PW91 gives BaZrTe3 [P63/mmc] an electronic density of states near the Fermi level (within about 0.2 eV) of 0.394 states/eV per atom. PBE gives Ti3NiSi4 [No. 6] (at 2.5 GPa) a DOS at E_F of 0.488 states/eV per atom. r2SCAN gives HgTe [P3221] (-0.5% biaxial strain in the (0001) plane) a lowest ω_opt(Γ) (< 0 if imaginary) of 20.48 cm⁻¹. MACE-MPA-0 (machine-learned potential) predicts that WTaNbC3 [No. 156] (remark: without LO-TO splitting) has a highest phonon wavenumber at q = 0 (without LO–TO splitting) of 593 cm⁻¹. PBEsol predicts that Au2ZnSnS4 [No. 121] has a mean atomic volume of 22.1 Å³/atom. r2SCAN predicts that IrNiCu [P3m1] has a total magnetic moment per atom of 0.30 μB/atom. PBE gives AsTaO4 [Cmmm] a formation energy from the elements of -1.98 eV per atom. PBEsol predicts that TiNbCN [P4/mmm] has a mean atomic volume of 10.2 Å³/atom. PBEsol predicts that CdMnSSe [R3m] (-2% biaxial strain in the (0001) plane) has an electronic density of states near the Fermi level (within about 0.4 eV) of 0.246 states/eV per atom, a max. atomic spin moment m_s of 4.061 μB, a strain energy per atom of 5.516 meV atom⁻¹ and an average in-plane normal stress (+ tensile, − compressive) of -2.119 GPa. PBE predicts that Ba [Fm-3m] (remark: doubtful: it includes the strain energy of another functional's geometry) has a total energy with respect to the body-centered cubic phase of 17.02 meV atom⁻¹. PBEsol gives ScPb2NbO6 [No. 38] (-3% biaxial strain in the (100) plane) a theoretical direct gap E_g,dir of 2.690 eV. Measurements on unstrained ScPb2NbO6 (alloy, Pm-3m) find a band gap of 3.2 eV (optical absorption edge). PBEsol gives antifluorite Be2Si (-0.5% biaxial strain in the (001) plane) a mean atomic volume of 12.1 Å³/atom. r2SCAN gives Li5AgCl6 [No. 164] a theoretical electronic band gap of 3.96 eV. PBE gives CuFeTa2O7 [No. 5] a theoretical electronic band gap of 0.00 eV. PBEsol predicts that YAlN2 [No. 141] has a formation energy from the elements of -1.36 eV per atom. PET-OMat-S (machine-learned potential) predicts that Ti2CoCu [No. 123] has an arithmetic mean of the Voigt and Reuss shear moduli of 39.70 GPa, a modulus of elasticity (Hill average) of 109.3 GPa, a second-order elastic constant C11 of 225.6 GPa, a second-order elastic constant C12 of 83.37 GPa, a second-order elastic constant C13 of 132.4 GPa and a second-order elastic constant C33 of 174.8 GPa. GFN1-xTB (tight binding) gives SnSi4C3Ge2 [R3m] (at 4.5 GPa) an electronic density of states near the Fermi level (within about 0.2 eV) of 0.133 states/eV per atom. WC predicts that B2NAs [No. 115] (-1.5% uniaxial strain along [001], other dimensions held) has a theoretical electronic band gap of 0.00 eV. r2SCAN gives AuCuSn2 [No. 146] (-1% biaxial strain in the (0001) plane) a lattice parameter along the a axis of 7.327 Å, a cell length c of 15.95 Å, a ρ_calc of 10.04 g/cm3, a mean nearest-neighbor separation of 2.653 Å, a minimum first-shell distance around Cu of 2.543 Å and a largest Cu–ligand distance in the first coordination shell of 2.868 Å. PET-OMat-S (machine-learned potential) predicts that Sr2TiMnO6 [No. 123] (remark: not the ground state) has a bulk elastic modulus of 146 GPa. WC gives NaSb [No. 123] (+2% biaxial strain in the (001) plane) an electronic density of states near the Fermi level (within about 0.2 eV) of 0.342 states/eV per atom and a mean Fermi velocity ⟨v_F⟩ of 11.32 10⁵ m/s. rev-vdW-DF2 predicts that Ru3Cu2NiAl6 [No. 65] (-2.4% uniaxial strain along [010]) has an electronic density of states near the Fermi level (within about 0.4 eV) of 0.302 states/eV per atom. r2SCAN gives PdAuBi8 [No. 21] a mean atomic volume of 29.3 Å³/atom. LDA predicts that Pb4SSe3 [No. 187] (remark: doubtful: it includes the strain energy of another functional's geometry) has a formation energy from the elements of -0.38 eV per atom.